formula & space group & system & method & result & experimental value \\
\hline
cubic Sc$_6$Ti$_{20}$IrN$_{27}$ & #225 & - & r2SCAN meta-GGA & bulk modulus B 275 GPa & - \\
rhombohedral K$_3$NaMgCl$_6$ & #167 & - & r²SCAN+rVV10 & total magnetic moment per atom 0.0 Bohr magnetons per atom & - \\
MgAlSi2Te6 & P312 & (0001) surface, slab: large & RPBE & E$_{ads}$ of COOH (RPBE) 0.28 eV & - \\
FeVO4 & Cmcm & (010) surface & r²SCAN+U & surface energy per unit area 0.6 J m-2 & - \\
Ca3Al2Ge3O12 & Ia-3d & - & r2SCAN meta-GGA & mean atomic volume 11 Å^3/atom & - \\
3R-MoTe$_2$ & - & - & HSE06 hybrid DFT & calculated E$_g$ (direct) 1.48 eV; calculated band-gap energy (incl. SOC) 1.19 eV & MoTe2 (2H, P63/mmc): band gap = 0.88 eV (300 K, infrared measurement at ambient conditions); MoTe2 (P63/mmc): smallest direct gap = 1.06 eV (roughly, as the A exciton's energy, at an unstated temperature, by spectroscopic ellipsometry, on exfoliated multilayer flakes) \\
hexagonal CsPt$_2$Cd$_3$ & #191 & - & r2SCAN meta-GGA & calculated band gap 0.0 eV & - \\
trigonal Hf$_2$GeAsS$_4$ & #164 & - & HSE06 hybrid DFT & formation energy -1.3 eV per atom & - \\
HgIn2GeN4 & I-42m & - & r2SCAN meta-GGA & shear elastic modulus 61 GPa; Young's modulus 160 GPa & - \\
hexagonal GaZr$_4$N$_3$(10$\bar{1}$1) & #194 & - & r2SCAN meta-GGA & surface energy per unit area 2.0 J m-2 & - \\
monoclinic BiPO$_4$ & #11 & - & r²SCAN+rVV10 & ρ 6.34 g cm⁻³; energy relative to competing phases 10 meV/atom; atomization energy per atom 5.06 eV per atom & density = 6.323 g/cm³ \\
Zr5Mo2Si2C6 & P63/mmc & (0001) surface & r2SCAN meta-GGA & work function 5.0 eV & - \\
Zr2WOs3 & R-3m & (10-11) surface & r2SCAN meta-GGA & surface energy per unit area 2.8 J m-2 & - \\
orthorhombic CsBaF$_3$ & #62 & - & r2SCAN meta-GGA & bulk modulus B 35 GPa & - \\
B2AsP & P-4m2 & interstitial H & r²SCAN+rVV10 & binding energy of an extra hydrogen atom to the host lattice -2.20 eV; volume occupied by a single inserted H atom 8.0 Å^3; H-induced change in net cell magnetic moment (one atom added) 1 μB & - \\
Ni2RuRe3O11F & Amm2 & - & r2SCAN meta-GGA & mean atomic volume 11 Å^3/atom & - \\